Calculated properties

Calculations on C3 Hf2 Zr1 (P2/m) with DFT-LDA yield an electronic density of states near the Fermi level (within about 0.4 eV) of 0.148 states/eV per atom.
With rigid-ion Morse (force field), we obtain for BaSrTi2O6 (P4mm) (+0.8% biaxial strain in the (001) plane) (remark: doubtful) a volume per atom of 12.5 Å³/atom.
Calculations on wurtzite InP (P63mc) with GGA-PBE yield a compression modulus of 61 GPa. In the lab, InP (F-43m) shows a bulk modulus of 71 GPa (from measured elastic constants).
With GGA-PBE, we obtain for Rh1 Ru1 (P2/m) ((010)-plane biaxial strain: +2.25%) a lattice parameter along the a axis of 6.543 Å, a b lattice parameter of 2.687 Å, a cell parameter along the c axis of 6.557 Å, a density of 11.80 g/cc, an average nearest-neighbor distance ⟨d$_{NN}$⟩ of 2.665 Å and a shortest Rh–neighbor distance in the first coordination shell of 2.686 Å.